DFT results

Q: What does hybrid DFT (HSE06) give for bismuth platinate pyrochlore?
A: The calculated widest gap in the density of states around EF is 2.091 eV and the calculated E_LUMO − E_HOMO is 2.091 eV.

Q: What does DFT (r2SCAN) give for a neutral gallium-site vacancy (next to 4 As) in Ga4As3Sb (space group Pmm2) (supercell of 32 atoms) (remark: doubtful: the moment doesn't fit the electron count, so bands are partly filled on this k-mesh)?
A: The calculated widest gap in the density of states around EF is 0.450 eV and the calculated E_LUMO − E_HOMO is 0.000 eV.
In the lab, GaAs0.75Sb0.25 (alloy, F-43m) shows a band gap of 1.08 eV (film, 300 K, photoemission).

Task: estimate the r²SCAN+D3(BJ) result for Li substituting for Na (site 2 of 2) in Na2CdSnS4 (space group I-4) (1 in 8).
Answer: calculated widest gap in the density of states around EF 2.487 eV and calculated E_LUMO − E_HOMO 2.487 eV

Q: What does mTASK give for In3Al3PAs5 (space group Pm)?
A: The calculated widest gap in the density of states around EF is 1.961 eV and the calculated E_LUMO − E_HOMO is 1.961 eV.

Task: estimate the DFT (r2SCAN) result for CdZn3S3Se (space group Cm).
Answer: calculated widest gap in the density of states around EF 2.080 eV and calculated E_LUMO − E_HOMO 2.080 eV

Q: What does DD-r²SCANH give for a mercury atom occupying a zinc lattice site (site 3 of 6) in Zn6SeTe5 (space group Cm) (1 in every 18 substituted)?
A: The calculated widest gap in the density of states around EF is 2.106 eV and the calculated E_LUMO − E_HOMO is 2.106 eV.

Q: What does HSE06+D3(BJ) give for W2MoS5Te (space group P3m1)?
A: The calculated widest gap in the density of states around EF is 0.685 eV and the calculated E_LUMO − E_HOMO is 0.685 eV.

Task: estimate the DFT (r2SCAN) result for an arsenic atom occupying a sulfur lattice site (site 2 of 3) in Cd6S5Se (space group P1) (1 in every 15 substituted).
Answer: calculated widest gap in the density of states around EF 0.724 eV and calculated E_LUMO − E_HOMO 0.290 eV

Q: What does HSE12s give for Ge substituting for In in a sheet of InS (1 in 18)?
A: The calculated widest gap in the density of states around EF is 1.784 eV and the highest spin moment of any atom is 0.123 μ_B.

Q: What does hybrid DFT (HSE06) give for a silicon atom occupying a germanium lattice site in strontium orthogermanate (space group Fddd) (1 in every 4 substituted)?
A: The calculated widest gap in the density of states around EF is 5.276 eV and the calculated E_LUMO − E_HOMO is 5.276 eV.

Task: estimate the r²SCANh result for CsK2YbP2O8 (space group P-3m1) (remark: 4f levels left out).
Answer: calculated widest gap in the density of states around EF 6.765 eV and calculated E_LUMO − E_HOMO 6.765 eV

Q: What does GW (G₀W₀@r²SCAN) give for monocalcium aluminate (space group P21/m)?
A: The calculated widest gap in the density of states around EF is 7.550 eV and the calculated E_LUMO − E_HOMO is 7.550 eV.

Q: What does DD-RSH-CAM give for stibnite antimony(III) sulfide?
A: The calculated widest gap in the density of states around EF is 1.769 eV and the calculated E_LUMO − E_HOMO is 1.769 eV.
In the lab, Sb2S3 (Pnma) shows a band gap of 1.7 eV (antimonite).

Q: What does hybrid DFT (HSE06) give for In2Al3N5 (space group C2)?
A: The calculated widest gap in the density of states around EF is 3.024 eV and the calculated E_LUMO − E_HOMO is 3.024 eV.

Task: estimate the DFT-PBEsol result for Te substituting for Br (site 1 of 2) in Cs4HBr3 (space group Cmmm) (5.56% Te).
Answer: calculated widest gap in the density of states around EF 3.017 eV and calculated E_LUMO − E_HOMO 0.000 eV

Q: What does HSE06+D3(BJ) give for 4H-gallium(II) selenide?
A: The calculated widest gap in the density of states around EF is 1.878 eV and the calculated E_LUMO − E_HOMO is 1.878 eV.
Measurements on GaSe (P63mc) find a band gap of 3.5 eV (film, 1 layer, 77 K, scanning tunnelling spectroscopy).